Q: What does SevenNet-l3i5 (machine-learned potential) give for NiAg (R-3m, No. 166) (+0.5% [0001] uniaxial strain)?
A: The E_strained − E_unstrained is 0.185 meV atom⁻¹ and the uniaxial stress (tension positive) is 0.795 GPa.

Q: What does DFT-LDA give for cobalt monoaluminide (R-3m, No. 166)?
A: The average volume per atom is 11.5 Å3/atom.

Task: estimate the PBE+D3 result for Sb2Te3 (R-3m) (at 4 GPa).
Answer: average volume per atom 30.1 Å3/atom
Measurements on Sb2Te3 (R-3m) at ambient pressure find a volume of 31.97 Å³/atom (302 K, diffraction).

Task: estimate the DFT (PBEsol) result for Co2Ni2Pd (R-3m, No. 166).
Answer: magnetic moment 1.03 Bohr magnetons per atom

Task: estimate the DFT (PBEsol) result for TaP (I41md).
Answer: average volume per atom 15.5 Å3/atom

Task: estimate the DFT-LDA result for a sheet of InGaS2.
Answer: lowest optical phonon frequency at Γ (imaginary shown as negative) 54.39 cm⁻¹

Task: estimate the GW (G0W0@PBE) result for lithium bromide (P63/mmc, No. 194) (-2% (10-10) biaxial strain).
Answer: calculated bandgap 7.09 eV
When unstrained LiBr (Fm-3m) is measured, the optical gap is 7.2 eV (lowest absorption peak).

Task: estimate the RPBE result for Al2Ta (P6/mmm, No. 191).
Answer: average volume per atom 16.5 Å3/atom